Compound & Space group & System & Functional & Remark & top zone-centre optical mode [cm^-1] & experiment \\
\hline
HfZrCo2Cu2Zn2 & P-4m2 & - & SevenNet-l3i5 (machine-learned potential) & without LO-TO splitting & 201 & - \\
RuCo$_4$Ag$_3$ & Pmmm & - & MACE-MPA-0 (machine-learned potential) & without LO-TO splitting & 206 & - \\
U$_2$N$_2$S & P$\bar{3}$m1 & - & DFT (PBEsol) & without LO-TO splitting & 451 & - \\
FeCo$_4$Al$_5$ & P4/mmm & - & PET-OMat-S (machine-learned potential) & without LO-TO splitting & 399 & - \\
Mo2CrNbN4 & P-3m1 & - & MACE-MPA-0 (machine-learned potential) & without LO-TO splitting & 582 & - \\
urea (CH$_4$N$_2$O) & P$\bar{4}$2$_1$m & under an applied pressure of 2 GPa & CHGNet 0.3.0+D3(BJ) (machine-learned potential) & without LO-TO splitting & 3407 & CH4N2O (P-421m): highest zone-centre phonon = 3453 cm⁻¹ (film, FTIR transmission) \\
CO$_2$ & Pnma & under an applied pressure of 3 GPa & rVV10 & without LO-TO splitting & 2335 & CO2 (alpha-CO2 (cubic), Pa-3): highest zone-centre phonon = 2344 cm⁻¹ (film, 65 K, infrared transmission spectroscopy) \\
H$_4$SnNBr$_3$ & R3 & - & MACE-MPA-0 (machine-learned potential) & without LO-TO splitting & 3221 & - \\
HfPd$_2$NiGe$_2$ & P$\bar{4}$m2 & - & PET-OMat-S (machine-learned potential) & without LO-TO splitting & 194 & - \\
Ti2MnPt2CuSn2 & P-4m2 & - & DFT (PBEsol) & without LO-TO splitting & 271 & - \\
EuMg$_2$AgSi & I4mm & - & SevenNet-0 (machine-learned potential) & without LO-TO splitting & 252 & - \\
Ba$_2$SiSSe$_3$ & P2$_1$/m & - & SevenNet-l3i5+D3(BJ) (machine-learned potential) & without LO-TO splitting & 485 & - \\
GdCN$_2$F & Cmcm & - & SevenNet-0 (machine-learned potential) & without LO-TO splitting & 2039 & - \\
CdZn$_6$S$_7$ & R3m & - & PET-OMat-S+D3(BJ) (machine-learned potential) & without LO-TO splitting & 348 & - \\
TaRh$_6$Ga & P4/mmm & - & PET-OMat-S (machine-learned potential) & without LO-TO splitting & 222 & - \\
AlVO$_4$ & Cmcm & - & DFT (PBEsol) & without LO-TO splitting & 950 & - \\